tetragonal Li2AgPS4 (space group I-42m, no. 121) was studied in r²SCAN+D4, where its volume equals 19.5 A^3/atom.
Within PET-OMat-S (machine-learned potential), tetragonal VCo3Al2 (space group P4/mmm, no. 123) (-1.2% uniaxial strain along [001]) is found to have a volume of 11.8 A^3/atom.
Within r2SCAN meta-GGA, rhombohedral ordered In0.8Ga0.2As0.4Sb0.6 (space group R3m, no. 160) is found to have a volume of 31.2 A^3/atom.
Within r2SCAN meta-GGA, orthorhombic MnCu2SiS4 (space group Pmn21, no. 31) is found to have a volume of 18.4 A^3/atom.
Within SOGGA, tetragonal ordered Ca3Mg0.5Cd1.5In (space group I4mm, no. 107) is found to have a volume of 27.3 A^3/atom.
InSnSb (space group P63mc) (+2.4% uniaxial strain along [0001]) was studied in r²SCAN+D3(BJ), where its volume equals 29.5 A^3/atom.
trigonal ordered In0.5Al0.5P0.25Sb0.75 (space group P3m1, no. 156) was studied in DFT (PBEsol), where its volume equals 29.4 A^3/atom.
orthorhombic Mg2ZnS2Se (space group Cmc21, no. 36) was studied in HSE12, where its volume equals 22.8 A^3/atom.
monoclinic ordered CaHf0.5Zr0.5Sb0.5P1.5 (space group Pm, no. 6) was studied in rev-vdW-DF2, where its volume equals 22.6 A^3/atom.
Within DFT (PBEsol), rhombohedral ordered Mg0.4Cd0.4Hg0.2Te (space group R3m, no. 160) (-3.6% biaxial strain in the (0001) plane) is found to have a volume of 32.5 A^3/atom.
Within DFT (PBEsol), MgY2Ni (space group Cmmm) is found to have a volume of 22.7 A^3/atom.
monoclinic InAl2NP2 (space group Cm, no. 8) was studied in SevenNet-0 (machine-learned potential), where its volume equals 18.3 A^3/atom.
Within SevenNet-l3i5 (machine-learned potential), orthorhombic NbTiMo4 (space group Cmmm, no. 65) is found to have a volume of 16.3 A^3/atom.
Ti6InBi (space group P-6m2) was studied in MACE-MPA-0 (machine-learned potential), where its volume equals 18.3 A^3/atom.
Within BEEF-vdW, LaAgZnAl2 (space group Imm2) is found to have a volume of 21.3 A^3/atom.
Within rev-vdW-DF2, tetragonal Sr2CaRuSe6 (space group I4/m, no. 87) is found to have a volume of 25.8 A^3/atom.
tetragonal CaAg2GeSi (space group I4mm, no. 107) was studied in BLYP, where its volume equals 21.6 A^3/atom.
Within PET-MAD-S 1.6+D3(BJ) (machine-learned potential), monoclinic Sr3Ca2ZnN3Cl3 (space group Cm, no. 8) is found to have a volume of 19.9 A^3/atom.
Within r²SCAN+rVV10, Ni2Pt (space group P-3m1) is found to have a volume of 12.4 A^3/atom.
Within DFT (PBEsol), tetragonal Ti7Al (space group P4/mmm, no. 123) is found to have a volume of 16.4 A^3/atom.
tetragonal CuAl2AsS2 (space group I-4m2, no. 119) was studied in HSE06 hybrid DFT, where its volume equals 20.0 A^3/atom.
rhombohedral ordered In0.375Ga0.625P0.25As0.75 (space group R3m, no. 160) was studied in DFT (PBEsol), where its volume equals 24.0 A^3/atom.
Within DFT-LDA, MgPtCu4 (space group F-43m) is found to have a volume of 12.5 A^3/atom.
Within DFT (PBEsol), orthorhombic Al3B2Sb5 (space group Imm2, no. 44) is found to have a volume of 24.2 A^3/atom.
tetragonal Sc2ZrIn (space group P4/mmm, no. 123) was studied in DFT-LDA, where its volume equals 21.5 A^3/atom.
Within DFT (PBEsol), orthorhombic MoPd3 (space group Pmmn, no. 59) is found to have a volume of 14.5 A^3/atom.
rhombohedral La3FeBi (space group R3m, no. 160) (+2% biaxial strain in the (0001) plane) was studied in MACE-MPA-0 (machine-learned potential), where its volume equals 30.6 A^3/atom.
Within MACE-MPA-0 (machine-learned potential), tetragonal Mg4Bi2O (space group I4/mmm, no. 139) is found to have a volume of 20.3 A^3/atom.
Within DFT (PBEsol), orthorhombic TiSi3C4 (space group Amm2, no. 38) (+0.75% uniaxial strain along [010]) is found to have a volume of 11.0 A^3/atom.
When Ta2C (P-3m1) is measured, the volume is 13.77 Å³/atom (293 K, diffraction). trigonal tantalum hemicarbide (space group P-31m, no. 162) was studied in r2SCAN meta-GGA, where its volume equals 13.8 A^3/atom.
cubic NbFe2In (space group Fm-3m, no. 225) was studied in HSE06 hybrid DFT, where its volume equals 14.0 A^3/atom.
Measurements on Nb3Au (Pm-3n) find a volume of 17.56 Å³/atom (diffraction). A15 Nb3Au was studied in r2SCAN meta-GGA, where its volume equals 17.7 A^3/atom.